Formula, Symmetry, Method, Remark, Result, measured
WSiN2, #156, GGA-PBEsol, without LO-TO splitting, top optical phonon 977 cm-1, -
WC-type TaN, -, GGA-PBE, -, volume 10.9 Å³/atom, volume = 10.78 Å³/atom (diffraction)
γ-CuI, #216, GGA-PBEsol, -, elastic constant C44 24.02 GPa; Poisson's ratio (Hill average) 0.354; longitudinal speed of sound in a polycrystal 3.481 km/s; transverse speed of sound in a polycrystal 1.655 km/s; elastic Debye temperature 187.1 K, "C44 = 18.2 GPa (sphalerite), longitudinal speed of sound = 2.797 km/s (zincblende, single crystal, 300 K, Hill average of single-crystal constants, ultrasonic pulse), Debye temperature = 165 K (from elastic constants, from the elastic constants measured by Hanson et al.)"
O3-NaTiO2, #166, GGA-PBEsol, -, density 4.114 g/cm³; mean distance to the nearest neighbour 2.127 Å; lattice constant a 2.956 Å; lattice constant c 16.46 Å; mean distance from the Ti site to its 6 nearest neighbours 2.058 Å, "a = 3.037, c = 16.26 Å (powder XRD)"